Simulation summary

Task: estimate the rVV10 result for FeAsS₄ (space group C2/m, no. 12) (remark: not the ground state).
Answer: calculated band gap Eg 0.00 eV

Q: What does SevenNet-0 (machine-learned potential) give for Ag₂ScBO₄ (space group I4̄, no. 82)?
A: The volume is 12.6 A^3/atom.

Task: estimate the DFT (PBEsol) result for AgCu₂AlO₄ (space group I4̄2m, no. 121).
Answer: volume 11.2 A^3/atom

Task: estimate the HSE06 hybrid DFT result for BaRu₂BP (space group I4mm, no. 107).
Answer: lowest ω_opt(Γ) (< 0 if imaginary) 75.72 cm-1

Task: estimate the r2SCAN meta-GGA result for TaRu₅Al₄ (space group P4/mmm, no. 123).
Answer: volume 13.9 A^3/atom

Task: estimate the PBEsol+D3 result for K₅PS (space group P4/mmm, no. 123).
Answer: formation energy -0.71 eV/atom

Q: What does v2-sregTM give for scheelite-type zirconium germanate (+4.5% biaxial strain in the (001) plane)?
A: The calculated band gap Eg is 3.53 eV.

Task: estimate the rVV10 result for TiZrSSe₃ (space group P3m1, no. 156) (on the lattice of TiMoSSe3).
Answer: DOS near EF (about ±0.2 eV) 0.347 states/eV per atom

Q: What does HSE12 give for Cu₃O (space group P3̄1m, no. 162)?
A: The volume is 11.0 A^3/atom.

Q: What does GFN1-xTB (tight binding) give for InGa₅BAs₇ (space group R3m, no. 160)?
A: The bulk modulus K is 65 GPa.

Task: estimate the BEEF-vdW result for Y₄AsP₂Se (space group P2/m, no. 10) (+1.5% biaxial strain in the (001) plane).
Answer: calculated band gap Eg 0.00 eV

Task: estimate the r2SCAN meta-GGA result for TaZr₃CN₃ (space group Pmm2, no. 25) (remark: doubtful: the k-mesh, or the interpolation on it, may be too coarse).
Answer: DOS near EF (about ±0.2 eV) 0.319 states/eV per atom

Task: estimate the r2SCAN+D3(BJ) result for CdN₂F₂ (space group C2/m, no. 12) (remark: doubtful: the result may have an error that comes from the set-up or the analysis).
Answer: maximum zone-centre phonon frequency ω_max of the modelled cell 2417 cm-1

Q: What does TM give for NbRuRhCu (space group Pmmm, no. 47) (on the lattice of NbRuNiCu)?
A: The DOS near EF (about ±0.2 eV) is 0.883 states/eV per atom and the mean carrier speed at the Fermi energy is 2.848 10⁵ m/s.

Q: What does PET-OMat-S (machine-learned potential) give for Ca₃Ag₂Zn₂P₄ (space group P3̄m1, no. 164)?
A: The formation energy is -0.71 eV/atom.

Task: estimate the HSE06 hybrid DFT result for alpha-boron (space group R3̄m, no. 166) (+2.4% biaxial strain in the (0001) plane).
Answer: calculated minimum direct band gap 3.010 eV
As measured, B (amorphous) has a smallest direct gap of 2.08 eV (298 K, onset of direct absorption, tentative assignment, 0.37 um film, optical absorption).

Q: What does SOGGA give for Ru₂CoAl₄ (space group R3̄m, no. 166) (-2% uniaxial strain along [11-20])?
A: The volume is 13.9 A^3/atom.

Q: What does r2SCAN meta-GGA give for V4Au2CN (space group P-3m1)?
A: The DOS near EF (about ±0.2 eV) is 0.618 states/eV per atom.

Task: estimate the SCAN+rVV10 result for CaIrSn (space group P4/nmm) (at 6 GPa).
Answer: volume 21.1 A^3/atom

Task: estimate the r2SCAN meta-GGA result for RbSnSb (space group R3m, no. 160).
Answer: electron effective mass m* 0.09 m_e

Q: What does DFT (PBEsol) give for NaO (space group C2/m) (remark: without LO-TO splitting)?
A: The maximum zone-center phonon frequency (no LO-TO splitting) is 850 cm-1.
In the lab, NaO (P-62m) shows a highest zone-centre phonon of 794 cm⁻¹ (powder, Raman).

Task: estimate the DFT (PBEsol) result for La₂TiNbGe₂ (space group P4̄m2, no. 115) (+2% biaxial strain in the (001) plane).
Answer: lowest ω_opt(Γ) (< 0 if imaginary) 73.28 cm-1

Q: What does HSE06+BSE give for Ca₃Al₃Si₂NbO₁₄ (space group P321, no. 150)?
A: The lowest direct exciton binding energy is 1.613 eV, the energy of the first bright exciton is 4.041 eV and the refractive index at 589 nm including excitonic effects is 1.876.

Q: What does HSE06 hybrid DFT give for Ti2ZnSn (space group I4/mmm)?
A: The volume is 17.0 A^3/atom.